With r2SCAN+D3, we obtain for bismuth orthoniobate (BiNbO4) (P21, no. 4) a V/N of 14 Å³ per atom. In the lab, BiNbO4 (P-1) shows a volume of 13.55 Å³/atom (diffraction).
With r²SCAN, we obtain for manganese diphosphide (MnP2) (Pnnm, no. 58) a formation energy of -0.4 eV atom⁻¹.